Simulation summary

compound, case, functional, cell parameter a [angstrom], b-axis lattice constant [angstrom], c [angstrom], crystal density [g/cc], mean distance to the closest neighbouring atom [angstrom], minimum first-shell coordination distance d_min of Al [angstrom], experimental value
γ-aluminum trihydride, ε_biax = -4.5% in the (010) plane, PBEsol, 5.181, 7.533, 5.492, 1.395, 1.685, 1.651, "AlH3 (Pnnm): a = 5.381, b = 7.356, c = 5.775 Å (synchrotron X-ray powder diffraction, on the paper's own axes); unstrained AlH3 (R-3c): density 1.48 g/cm³"